Q: What does r2SCAN meta-GGA give for Y2MoWO8 (C2, #5)?
A: The atomic volume is 12 Å^3/atom.

In the lab, Cd2GeO4 (Pnma) shows a volume of 13.54 Å³/atom (diffraction).
Q: What does r²SCAN+rVV10 give for Cd2GeO4 (cadmium orthogermanate) (C2/m, #12)?
A: The atomic volume is 11 Å^3/atom.

Task: estimate the DD-r²SCANH+SOC result for ZnSn2O5 (Cmcm, #63).
Answer: theoretical band-gap energy 4.0 eV

Q: What does DFT (PBEsol) give for Ca4AsSeSCl (I-4m2, #119)?
A: The arithmetic mean of the Voigt and Reuss shear moduli is 32.80 GPa, the VRH Young's modulus is 80.29 GPa, the highest phonon frequency at q = 0 for the cell used in the calculation is 225.8 1/cm, the Ca4AsS2Cl–Ca4AsSe2Cl mixing energy (I4/mmm endmembers as reference) is 1.364 meV atom⁻¹, the Poisson's ratio (Voigt–Reuss–Hill average) is 0.224 and the isotropic aggregate VP is 5.322 km s⁻¹.